Compound, Space group, Theory, Result, measured
CaBi2, Cmcm, r2SCAN+rVV10, average volume per atom 30.6 A^3/atom, volume 30.82 Å³/atom (diffraction)
InAl3P4, P-43m, HSE06, computed energy band gap 2.41 eV, -
CrF3, R-3c, r2SCAN+U, formation energy per atom -2.91 eV atom⁻¹, "CrF3 (hexagonal, R-3c): formation enthalpy -1159 kJ/mol (298 K)"
Cs2SrTe2, Ibam, r²SCAN, shear modulus 4 GPa; Young's modulus E 10 GPa, -